- orthorhombic Sc2Pd5Al (Pbam), W_Sc, 1 in 8: GGA-PBEsol substitution energy 4.24 eV
- tetragonal Hf2CrN3 (001) (I4/mmm), 6.6 Å film: HSE density of states within about 0.2 eV of the Fermi level 0.206 states/eV per atom, spin polarisation near the Fermi level 0.03 %, largest spin moment on one atom 3.086 μB
- CdHgZn2Te4 (Cm): Stillinger-Weber (force field) volume 31.0 Å³/atom
- chalcopyrite CuAlS2, Pt_Cu, 1 in 8: CAM-B3LYP calculated widest gap near the Fermi level 2.180 eV, calculated gap between filled and empty levels 0.000 eV, net spin moment of the cell 1 μB, largest spin moment on one atom 0.554 μB [experiment: undoped CuAlS2 (I-42d): band gap = 3.49 eV (300 K, optical)]